First-principles data

Task: estimate the PBEsol result for intermetallic Li₂RhIn (space group F-43m, no. 216) (remark: without LO-TO splitting).
Answer: highest phonon wavenumber at q = 0 (without LO–TO splitting) 394 1/cm

Experimentally, unstrained CaMg2Sb2 (P-3m1) has a thermal conductivity of 4.55 W/(m K) (polycrystal, 295 K, laser flash).
Q: What does PBEsol give for CaMg₂Sb₂ (calcium magnesium antimonide) (space group P-3m1, no. 164) (-1% (0001) biaxial strain)?
A: The lowest optical phonon frequency at Γ (imaginary shown as negative) is 78.73 1/cm, the average κL at 300 K is 5.300 W m⁻¹ K⁻¹, the κ_lat ⊥ c at 300 K is 5.224 W m⁻¹ K⁻¹, the lattice thermal conductivity parallel to c (300 K) is 5.450 W m⁻¹ K⁻¹ and the average lattice thermal conductivity of the isotopically pure crystal at 300 K is 5.358 W m⁻¹ K⁻¹.

Task: estimate the r2SCAN result for TiAgIr2 (space group P4/mmm).
Answer: density of electronic states g(E) within roughly 0.2 eV on either side of the Fermi level 0.778 states/eV per atom, ⟨vF⟩ 3.129 10⁵ m/s, GH 112.7 GPa, aggregate Young's modulus Y (VRH) 293.0 GPa, C11 357.4 GPa and C12 175.7 GPa

Experiment gives unstrained Li3Au (Fm-3m) a volume of 15.64 Å³/atom (diffraction).
Task: estimate the r2SCAN result for intermetallic Li₃Au (space group Fm-3m, no. 225) (uniaxial [001] strain of -1.5%).
Answer: volume 15.3 A^3/atom